{"compound": "(11-20)-oriented hexagonal La2O2S surface", "space_group": "P-3m1", "system": "4.1 Å film", "method": "PBE", "E_vac − E_CBM [eV]": 1.80}
{"compound": "CdZn3Ge2Si2O12", "space_group": "P1", "method": "MACE-MPA-0 (machine-learned potential)", "volume [A^3/atom]": 9.4}
{"compound": "GaSrGe", "space_group": "P-6m2", "method": "PBEsol", "DOS near E_F (about ±0.4 eV) [states/eV per atom]": 0.396}
{"compound": "Th2N2Se", "space_group": "I4/mmm", "system": "neutral selenium-site vacancy (VSe), 25-atom cell", "method": "PBEsol", "calculated largest E_g near the Fermi energy [eV]": 1.196, "calculated occupied-unoccupied gap [eV]": 0.379}
{"compound": "Mo2SSeTe2", "space_group": "P3m1", "system": "bismuth replacing sulfur (BiS), 1 in 4", "method": "PBE", "calculated largest E_g near the Fermi energy [eV]": 0.296, "calculated occupied-unoccupied gap [eV]": 0.000}
{"compound": "(010)-oriented ZnAsS surface", "space_group": "Pnma", "system": "7.4 Å film", "method": "r²SCAN", "calculated bandgap [eV]": 0.48}
{"compound": "In2PAs", "space_group": "P-4m2", "system": "neutral As vacancy, 32-atom cell, from the pure elements", "method": "PBE", "energy of formation [eV]": 2.43}
{"compound": "(10-10)-oriented TlKCl2 surface", "space_group": "P-3m1", "system": "15.0 Å film", "method": "PBEsol", "E_vac − E_CBM [eV]": 2.51}
{"compound": "AlRu", "space_group": "R-3m", "system": "neutral ruthenium-site vacancy (VRu), under +1% of biaxial strain in the (111) plane, 32-atom cell, Ru-rich", "method": "PBEsol", "energy of formation [eV]": 1.72}
{"compound": "CsCl-type CsI", "space_group": "Pm-3m", "system": "(110) surface, 13.2 Å film", "method": "HSE06@PBE", "calculated smallest direct gap [eV]": 4.235, "observed": "bulk CsI (Pm-3m): band gap = 6.2 eV"}
{"compound": "Ir2Co3", "space_group": "Immm", "system": "(001) surface, 19.4 Å film", "method": "LDA", "net magnetization [μB/atom]": 0.97}
{"compound": "3R-InCuO2", "system": "neutral indium-on-copper antisite (InCu), 28-atom cell, from the pure elements", "method": "MACE-MPA-0 (machine-learned potential)", "energy of formation [eV]": 0.00}
{"compound": "ZrSSe", "space_group": "P3m1", "system": "2D form, 3 layers", "method": "GLLB-SC", "average electron effective mass [m0]": 0.46}
{"compound": "Ta2Se", "space_group": "P4/nmm", "method": "rev-vdW-DF2", "remark": "doubtful: it includes the strain energy of another functional's geometry", "E_f [eV per atom]": -0.44}
{"compound": "ScSbSeTe2", "space_group": "R3m", "method": "optB88-vdW", "remark": "doubtful: it includes the strain energy of another functional's geometry", "E_f [eV per atom]": -0.81}
{"compound": "CuPt-ordered AlGaAs2", "system": "neutral gallium-on-arsenic antisite (GaAs) (next to 1 Al and 3 Ga), 64-atom cell, from the pure elements", "method": "r²SCAN", "remark": "doubtful: it includes the strain energy of another functional's geometry", "energy of formation [eV]": 2.67}
{"compound": "Sb2Se3", "space_group": "Pnma", "system": "2D form, 2 layers", "method": "PBE+D3(BJ)", "mean nearest-neighbor separation [angstrom]": 2.670, "thickness between the outermost atoms [angstrom]": 11.23, "average layer spacing d_avg [angstrom]": 5.966}
{"compound": "SnCaGeO5", "space_group": "C2/c", "method": "SevenNet-0 (machine-learned potential)", "volume [A^3/atom]": 13.4}
{"compound": "(001)-oriented IrO2 surface", "space_group": "P4_2/mnm", "system": "6.3 Å film", "method": "PBE", "remark": "doubtful: it includes the strain energy of another functional's geometry", "surface formation energy [J m⁻²]": 2.25}
{"compound": "(101)-oriented TlCu2Te2 surface", "space_group": "I4/mmm", "system": "11.7 Å film", "method": "r²SCAN", "DOS near E_F (about ±0.2 eV) [states/eV per atom]": 0.419}
{"compound": "(001)-oriented baddeleyite-type TaNO surface", "system": "5.2 Å film", "method": "PBEsol", "E_vac − E_CBM [eV]": 4.69}
{"compound": "InAlN2", "space_group": "P-4m2", "method": "LDA", "calculated bandgap [eV]": 1.03, "observed": "Al0.5In0.5N (alloy, wurtzite, P63mc): optical gap = 2.56 eV (film, sputtered on sapphire, degenerate n-type 10^20-10^21 cm-3, Burstein-Moss shifted)"}
{"compound": "Cu5Ca", "space_group": "P6/mmm", "system": "sodium replacing calcium (NaCa), 1 in 6", "method": "PBEsol", "substitution energy [eV]": 1.34}
{"compound": "(11-20)-oriented Y2O2Se surface", "space_group": "P-3m1", "system": "7.7 Å film", "method": "LDA", "E_vac − E_VBM [eV]": 4.63}